According to PBE, Cd₂PbS₃ (Cc) (P1 ordering) has an energy of formation of -0.54 eV/atom.
According to rev-vdW-DF2, GeO₄Zn₃ (R3m) (under biaxial strain of +1% in the (0001) plane) has an energy relative to the unstrained cell of 1.637 meV/atom and a mean in-plane stress, positive in tension of 2.262 GPa.
At the PET-OMAD-S (machine-learned potential) level, Ag2As2S3TeSe2 (Cm) shows an energy of formation of 0.04 eV/atom.
At the r2SCAN level, Cd5ZnSSe5 (Cm) shows a mean electron mass of 0.11 m_e.
At the PBEsol level, C₅Ti₄W (R3̄m) shows a volume of 10.0 Å³/atom.
According to MACE-MPA-0 (machine-learned potential), GePd₂Si₂ (I4/mmm) (remark: doubtful: it relaxed to a cell whose proportions differ from the given one's by over 8%) has a lowest optical phonon at the zone centre (negative if imaginary) of -32.54 cm⁻¹.
According to PBE0@PBE, WTeO6 (Fm-3m) has a calculated smallest direct gap of 4.228 eV.
At the LDA level, GeMg₂O₆Zr (R3) shows a volume of 10.3 Å³/atom.
According to rigid-ion Morse (force field), Ba₃O₉SnTi₂ (Cmm2) (+2.4% strain applied along the [010] axis) (remark: doubtful) has an energy relative to the unstrained cell of 5.499 meV/atom and a uniaxial stress, positive in tension of 5.454 GPa.
At the PBE0 level, Sc2YAlO6 (P-6m2) shows a calculated band gap of 5.89 eV.
At the PW91 level, AlAs₃BiIn₃ (Amm2) (remark: without LO-TO splitting) shows a top optical phonon of 286 cm-1.
At the PBE level, beta-GaN (uniaxially strained by +2.4% along [001], zero transverse strain) shows an energy relative to the unstrained cell of 5.115 meV/atom and a uniaxial stress, positive in tension of 5.921 GPa.
At the PBE level, CoP₂Zr (P4/nmm) shows a density of states within about 0.2 eV of the Fermi level of 0.641 states/eV per atom, a shear modulus (Hill average) of 85.30 GPa, a Young's modulus (Hill average) of 217.3 GPa, an elastic constant C11 of 276.2 GPa, an elastic constant C12 of 100.3 GPa and an elastic constant C13 of 105.2 GPa.
At the PBE level, wurtzite GaP (under biaxial strain of -0.5% in the (0001) plane) shows a hole mass (harmonic mean over directions) of 0.246 m_e, an energy relative to the unstrained cell of 0.615 meV/atom and a mean in-plane stress, positive in tension of -0.954 GPa. Measurements on unstrained GaP (F-43m) find a hole mass of 0.5 m_e (298 K).
At the PBE level, O₈Si₃Zr (Fmm2) (-1% strain applied along the [001] axis) shows a mean electron mass of 0.71 m_e.
At the MACE-MPA-0 (machine-learned potential) level, C54 TiSi2 (Fddd) (+2% biaxial strain in the (001) plane) shows a volume of 14.5 Å³/atom. When unstrained TiSi2 (Fddd) is measured, the volume is 14.14 Å³/atom (diffraction).